Calculated properties

r2SCAN+U predicts that MnO(OH)2 (space group Ama2) has a volume per atom of 8 Å^3/atom.
r2SCAN+rVV10 gives TlNO2 (space group Amm2) a volume per atom of 16 Å^3/atom.
r2SCAN+U predicts that MnFe3O5 (space group Cmcm) has a volume per atom of 10 Å^3/atom.
r2SCAN gives Ta4VC5 (space group I4/mmm) a volume per atom of 11 Å^3/atom.
r2SCAN+U predicts that Cs2CrCl5 (space group P4/mmm) has a volume per atom of 34 Å^3/atom.
r2SCAN predicts that Ce2TiO6 (space group Ccce) has a volume per atom of 13 Å^3/atom.
r2SCAN predicts that UPd2In (space group Fm-3m) has a volume per atom of 20 Å^3/atom.
HSE06 predicts that MgTaO2N (space group Cc) has a volume per atom of 11 Å^3/atom.
r2SCAN predicts that Sc2AgAl3 (space group P6_3/mmc) has a volume per atom of 18 Å^3/atom.
When K2O (Fm-3m) is measured, the volume is 22.22 Å³/atom (diffraction). r2SCAN+rVV10 predicts that antifluorite K2O has a volume per atom of 21 Å^3/atom.
r2SCAN+U predicts that Li4Ni3Fe4O11 (space group Cm) has a volume per atom of 9 Å^3/atom.
r2SCAN+rVV10 predicts that Li2CaSiSe4 (space group I-42m) has a volume per atom of 22 Å^3/atom.